Formula, Space group, System, Functional, Remark, Result, experiment
fcc aluminum, -, "point defect Si_Al, 1/27 substitution", DFT (PBE), "doubtful: the k-mesh, or the interpolation on it, may be too coarse", substitution energy 0.50 eV, -
rhombohedral bismuth(III) selenide, -, "free-standing 2D crystal, 3 ML", HSE06@PBE, -, "calculated direct gap E_g,dir 0.894 eV", "Bi2Se3 (tetradymite-type, 6 quintuple layers, R-3m): optical gap = 0.5 eV (few layers, film, 6 layers, optical absorption)"
Fe2CoPd, P4/mmm, -, DFT (PBE), -, net spin moment 1.93 μ_B/atom, -
Li4MnVCo2P4, I-42m, -, DFT (PBE), -, average volume per atom 13.9 Å³/atom, -
MnP-type nickel germanide(010) slab, -, 3.5 Å thick film, SevenNet-l3i5 (machine-learned potential), -, surface energy per unit area 0.76 J m⁻², -
SnGeSi, P-3m1, "point defect Ga_Si, 1/8 substitution", PW91, -, density of states within about 0.4 eV of the Fermi energy 0.131 states/eV per atom, -
ZnSiN2 (zinc silicon nitride), P3m1, "neutral point defect V_Zn, 36-atom cell, μ_i = μ_i(pure element)", DFT-LDA, -, E_f 3.59 eV, -
Ga4N2PAs, P3m1, "point defect Cd_Ga (next to 4 N), x_Cd = 6.25%", rSCAN, doubtful, density of states within about 0.4 eV of the Fermi energy 0.070 states/eV per atom, -
B2 MgAu(110) slab, Pm-3m, 4.6 Å thick film, DFT (PBE), -, work function Φ 3.62 eV, -
CoAg, R-3m, "neutral point defect V_Co, calculated in a cell of 32 atoms", DFT (PBEsol), -, density of states within about 0.4 eV of the Fermi energy 1.100 states/eV per atom; spin polarization around the Fermi energy -73.63 %; total magnetic moment per cell 25.56 μ_B; maximum spin magnetic moment on a single atom 1.827 μ_B, -
OsSbSe, P21/c, "(100) surface, 11.7 Å film", DFT (PBEsol), -, surface energy per unit area 1.36 J m⁻², -
Al2O3, R3m, "(11-20) surface, 6.1 Å film", DFT (PBE), -, surface energy per unit area 1.01 J m⁻², Al2O3 (phase not stated): mean surface energy = 0.905 J/m² (face)
ScInZr2N4, R3m, "point defect Cd_In, 1/4 substitution", DFT (PBEsol), -, density of states within about 0.4 eV of the Fermi energy 0.188 states/eV per atom, -
LaY3Al4O12, Im-3m, -, DFT (PBE), -, formation energy from the elements -3.23 eV per atom, -
Y2ScInN4, P2/m, "Hf substituting for Y (site 1 of 2), 1 in 8", vdW-DF, doubtful: it includes the strain energy of another functional's geometry, substitution energy 0.31 eV, -
beta-silicon nitride, -, "point defect O_N (site 1 of 2), 1/16 substitution", DFT (PBE), doubtful: it includes the strain energy of another functional's geometry, substitution energy 1.15 eV, -
ZnSnO3, Ibam, -, DFT (PBEsol), doubtful: it includes the strain energy of another functional's geometry, formation energy from the elements -1.35 eV per atom, -
CrSi2-type tantalum digermanide(0001) slab, -, 9.0 Å thick film, DFT (PBE), doubtful: it includes the strain energy of another functional's geometry, surface energy per unit area 1.71 J m⁻², -
K6BiSbS8, Cm, -, DFT (PBE), -, effective mass of electrons 0.86 m0, -
ordered Sn0.25Si0.25Ge0.5, P3m1, "neutral point defect Sn_Ge (site 1 of 6), calculated in a cell of 36 atoms", DFT (PBE), -, mean outward relaxation of the nearest neighbours around the defect 0.131 Å; largest displacement of a host atom 0.148 Å, -
ScLaBiFeO6, R3, -, DFT (PBEsol), not the ground state, bulk modulus B 120 GPa, -
CsCl-type MgY(110) slab, -, 8.1 Å thick film, DFT-LDA, -, surface energy per unit area 1.09 J m⁻², -
SiP2 (silicon diphosphide), Pbam, "neutral point defect V_Si (site 2 of 2), calculated in a cell of 48 atoms", PBE+D3, "doubtful: the moment doesn't fit the electron count, so bands are partly filled on this k-mesh", total magnetic moment per cell 0.666 μ_B; maximum spin magnetic moment on a single atom 0.160 μ_B, -
Au, Im-3m, "(111) surface, 17.8 Å film", r2SCAN meta-GGA, -, density of states within about 0.2 eV of the Fermi energy 0.275 states/eV per atom, -
NiAs-type CrSb, P63/mmc, "(11-20) surface, 6.0 Å film", revPBE, -, density of states within about 0.4 eV of the Fermi energy 0.619 states/eV per atom; spin polarization around the Fermi energy 21.64 %; maximum spin magnetic moment on a single atom 3.823 μ_B, -
MgZnSSe, P3m1, "neutral point defect V_S, calculated in a cell of 36 atoms", DFT (PBE), -, mean outward relaxation of the nearest neighbours around the defect -0.005 Å; largest displacement of a host atom 0.747 Å, -
SnGeSeTe, Pmc21, "free-standing 2D crystal, 3 ML", rev-vdW-DF2, doubtful, cleavage energy 0.47 J m⁻², -
wurtzite aluminum nitride(10-10) slab, P63mc, 5.4 Å thick film, MEAM (force field), -, surface energy per unit area 1.60 J m⁻², -
Sn3PtSe7S, Cm, -, DFT (PBEsol), -, average volume per atom 25.4 Å³/atom, -
CoF2 (cobalt fluoride), P42/mnm, "point defect Al_Co, 1/8 substitution", DFT (PBE), "doubtful: the moment doesn't fit the electron count, so bands are partly filled on this k-mesh", calculated widest band gap in the vicinity of the Fermi level 0.600 eV; calculated electronic gap between occupied and empty levels 0.000 eV, -
ScN (scandium mononitride), I4/mmm, "point defect Si_N, biaxial ε_∥ = -3% on (001), doping level 1/16", DFT-LDA, doubtful, total magnetic moment per cell 0.000 μ_B; maximum spin magnetic moment on a single atom 0.000 μ_B, -
Co3Ga(0001) slab, P63/mmc, 8.1 Å thick film, DFT (PBEsol), -, average nearest-neighbor distance ⟨d_NN⟩ 2.435 Å; z_max − z_min of the slab's atomic positions 6.487 Å; shortest interatomic distance d_min 2.414 Å, -